## NaLu2NF4 (C2/c)
HSE06 results
computed energy band gap: 3.0 eV

## Li4SnS4 (I-4)
TASK results
computed energy band gap: 3.7 eV
observed: Li4SnS4 (orthorhombic, Pnma): band gap = 3.54 eV

## Na3BO3 (P63/m)
HSE06 results
computed energy band gap: 4.5 eV

## CoBr2 (P-3m1)
HSE06 results
computed energy band gap: 3.5 eV
observed: CoBr2 (P-3m1): band gap = 3.0 eV (film, 1 layer, scanning tunnelling spectroscopy)

## CdInGaTe₄ (I4̄)
HSE06 results
computed energy band gap: 1.8 eV

## RbU₂O₆ (Cmcm)
HSE06 results
computed energy band gap: 2.9 eV

## α-AgVO3 (C2/c)
HSE06 results
computed energy band gap: 3.2 eV

## LiTi₂S₄ (P3̄m1)
r2SCAN results
computed energy band gap: 0.0 eV